When the (10-10) surface of Ta2AgAl3 (P63/mmc) (9.0 Å film) is calculated with PBEsol, the workfunction is 4.34 eV.
We ran HSE06 on the (11$\bar{2}$0) facet of LaCo$_{2}$ (P6/mmm) (3.9 Å film) (remark: doubtful) and found that its workfunction is 3.18 eV.
We ran r2SCAN+SOC on the (100) facet of Pd$_{4}$Au$_{2}$Cu$_{5}$ (C2/m) (12.8 Å film) and found that its workfunction is 4.69 eV.
When the (11$\bar{2}$0) facet of iridium trioxide (R$\bar{3}$c) (12.0 Å film) is calculated with vdW-DF2, the workfunction is 6.73 eV.
We ran r²SCAN on the (110) facet of RuSn (Pm$\bar{3}$m) (9.0 Å film) (remark: doubtful) and found that its workfunction is 4.62 eV.
We ran SCAN+rVV10 on the (11$\bar{2}$0) facet of Sc$_{2}$TeSe (P6$_{3}$/mmc) (9.7 Å film) and found that its workfunction is 3.26 eV.
When the (100) facet of CeRuAsO (P4/nmm) (6.1 Å film) is calculated with PBEsol, the workfunction is 3.66 eV.
When the (010) surface of TaNbCo2 (P21/m) (7.8 Å film) is calculated with LDA, the workfunction is 4.67 eV.
When the (11$\bar{2}$0) facet of SrMg$_{2}$Rh (R3m) (9.2 Å film) is calculated with r2SCAN+SOC, the workfunction is 3.21 eV.
We ran HSE06 on the (10$\bar{1}$0) facet of TaAu$_{5}$ (P$\bar{6}$2m) (8.5 Å film) and found that its workfunction is 5.30 eV.
When the (010) surface of Ru5Pt2 (Immm) (7.6 Å film) is calculated with HSE06, the workfunction is 5.08 eV.
When the (110) facet of MgRh$_{2}$In (Fm$\bar{3}$m) (8.9 Å film) is calculated with PBEsol, the workfunction is 4.39 eV.
When the (110) facet of dimanganese arsenide (F$\bar{4}$3m) (3.9 Å film) is calculated with HISS (remark: doubtful), the workfunction is 3.69 eV.
When the (001) facet of MnAlSi (P4/nmm) (5.7 Å film) is calculated with r²SCAN (remark: doubtful), the workfunction is 4.44 eV.
When the (110) facet of MnNiSn (F$\bar{4}$3m) (10.2 Å film) is calculated with r2SCAN+rVV10, the workfunction is 4.41 eV.
When the (110) surface of Zr4NbZn5 (P4/mmm) (9.5 Å film) is calculated with optB88-vdW, the workfunction is 4.29 eV.
We ran BEEF-vdW on the (110) facet of Co$_{2}$Pt (I4/mmm) (3.7 Å film) and found that its workfunction is 5.21 eV.
When the (0001) facet of Au$_{2}$Sb (P6$_{3}$/mmc) (4.3 Å film) is calculated with r2SCAN+SOC, the workfunction is 4.77 eV.
When the (110) facet of Ni$_{3}$CuAl$_{2}$ (P4/mmm) (8.2 Å film) is calculated with r2SCAN+rVV10, the workfunction is 4.86 eV.
We ran HSE06 on the (11$\bar{2}$0) facet of CoAg$_{3}$Cu$_{2}$ (P3m1) (6.8 Å film) and found that its workfunction is 4.10 eV.
When the (110) facet of Au$_{4}$Al$_{3}$ (I4/mmm) (9.8 Å film) is calculated with r²SCAN, the workfunction is 4.69 eV.
We ran r2SCAN+SOC on the (010) facet of Y$_{3}$GaSi$_{3}$ (Imm2) (10.4 Å film) and found that its workfunction is 3.86 eV.
When the (10-10) surface of BaCu2Si (P63/mmc) (3.6 Å film) is calculated with MGGAC, the workfunction is 2.90 eV.
We ran HSE06+D3(BJ) on a sheet of Nb3Br8 (P-3m1) (2 layers) and found that its workfunction is 4.55 eV.
When a (100)-cut slab of LaAg$_{4}$Al$_{2}$ (about 10 Å thick (on the ordered crystal's own axes)) is calculated with HSE06, the workfunction is 3.70 eV.
We ran r²SCAN on the (10$\bar{1}$0) facet of Mg$_{3}$Pt$_{2}$PdGa$_{3}$ (P$\bar{6}$2m) (12.0 Å film) and found that its workfunction is 3.99 eV.
When the (010) facet of V$_{5}$Ge (Cmmm) (12.2 Å film) is calculated with HSE06, the workfunction is 4.87 eV.
When the (111) surface of Cs2UBr6 (Fm-3m) (6.4 Å film) is calculated with r²SCAN (remark: doubtful), the workfunction is 4.44 eV.
When the (110) surface of Sc5Ru4In (P4/mmm) (4.5 Å film) is calculated with LDA, the workfunction is 3.24 eV.
We ran BEEF-vdW on Ti substituting for Sb (site 2 of 4) in a sheet of In2Sb4Se4Te5 (1 in 8) (remark: doubtful) and found that its workfunction is 4.66 eV.
We ran LDA on the (001) facet of tetragonal iron disilicide (20.4 Å film) and found that its workfunction is 5.65 eV. Measurements on FeSi2 (Cmce) find a work function of 4.7 eV (film, ultraviolet photoelectron spectroscopy).
When the (001) facet of Ta$_{2}$WMn (Pmma) (8.8 Å film) is calculated with HSE06 (remark: doubtful), the workfunction is 4.98 eV.